First-principles data

At the optB86b-vdW+SOC level, Hf2CrN in R-3m shows a theoretical band gap of 0.00 eV.
At the PET-OMAD-S (machine-learned potential) level, RhPdCuAl in F-43m (+2% biaxial strain in the (111) plane) shows a volume of 13.4 Å³/atom.
At the r2SCAN+D3(BJ) level, Li2H6PtO6 in P-3 shows a lowest optical phonon at the zone centre (negative if imaginary) of 185.4 cm⁻¹.
At the PBEsol level, HgSc2Se2Te2 in C2 shows a theoretical smallest direct gap of 1.361 eV.
At the PBEsol level, CsTiO6Cl in P312 (under biaxial strain of +1.2% in the (0001) plane) (remark: doubtful) shows a static permittivity of 16.4.
At the PBEsol level, TiTaCu in P4/nmm shows an energy of formation of -0.08 eV/atom.
According to HISS, InGaAl2O6 in R-3 (uniaxially strained by +1% along [0001]) has a theoretical smallest direct gap of 6.247 eV.
At the vdW-DF-C09 level, Ba2ScO3F in P4/nmm shows a volume of 16.5 Å³/atom.
At the HSE06 level, Ta4Ni3 in P6/mmm shows a volume of 14.6 Å³/atom.
At the LDA level, MnGa2Se4 in I-42m (remark: doubtful: it includes the strain energy of another functional's geometry) shows an energy of formation of -0.39 eV/atom.
At the rVV10+SOC level, LuGeTe3 in P-31m (remark: doubtful: the gap is so narrow that the bands may be inverted) shows a mean electron mass of 0.33 m_e.
According to PBEsol, Cu2ScAlO4 in R-3m (superlattice with a 1 + 1 repeat) has a shear modulus (Hill average) of 56.56 GPa, a Young's modulus (Hill average) of 151.8 GPa, an elastic constant C11 of 231.0 GPa, an elastic constant C12 of 79.31 GPa, an elastic constant C13 of 108.2 GPa and an elastic constant C33 of 476.2 GPa.
According to PBEsol, Ni5Al3 in Cmmm (+2% biaxial strain in the (100) plane, other dimensions held) has a lowest optical phonon at the zone centre (negative if imaginary) of 114.6 cm⁻¹.
At the HSE06 level, Rb2PtTe2 in Immm shows a theoretical smallest direct gap of 2.257 eV.
According to N12-SX, β-HgS in F-43m has a theoretical band gap of 0.38 eV. As measured, HgS (F-43m) has an optical gap of 0.54 eV (film, absorption edge from transmission and reflection).
At the LDA level, Ti6WO12 in R-3 (remark: doubtful: it includes the strain energy of another functional's geometry) shows an energy of formation of -3.28 eV/atom.
According to r2SCAN, Sr2MnSnO6 in I4/m (under biaxial strain of -1.2% in the (001) plane) has a largest spin moment on one atom of 2.607 μB, an energy relative to the unstrained cell of 3.551 meV/atom and a mean in-plane stress, positive in tension of -3.991 GPa.
According to PBEsol, WPd3Cu2 in P4/mmm has a bulk modulus of 211 GPa.
According to PBEsol, ordered Sc0.5Ga0.5N in R-3m (constrained to the ScInN2 lattice) has a hole mass (harmonic mean over directions) of 0.589 m_e.
At the PET-OMAD-S (machine-learned potential) level, In4AlPAs4 in Imm2 (uniaxially strained by +1% along [100]) (remark: without LO-TO splitting) shows a top optical phonon of 340 cm-1.
At the PBEsol level, Mg4S2SeTe in I-42m shows a shear modulus (Hill average) of 15.17 GPa, a Young's modulus (Hill average) of 41.21 GPa, an elastic constant C11 of 62.02 GPa, an elastic constant C12 of 42.77 GPa and an elastic constant C13 of 42.92 GPa.
According to LDA (VWN), TaCu3 in P4/mmm (constrained to the FeCu3 lattice) has a density of states within about 0.4 eV of the Fermi level of 1.307 states/eV per atom.
At the MACE-MPA-0 (machine-learned potential) level, CsBr3 in R-3m shows an energy of formation of -1.15 eV/atom. As measured, CsBr3 (Pnma) has a formation enthalpy of -432.6 kJ/mol (298.15 K, National Bureau of Standards evaluation of measurements).
At the r2SCAN level, ScYO3 in R-3 shows a volume of 13.0 Å³/atom.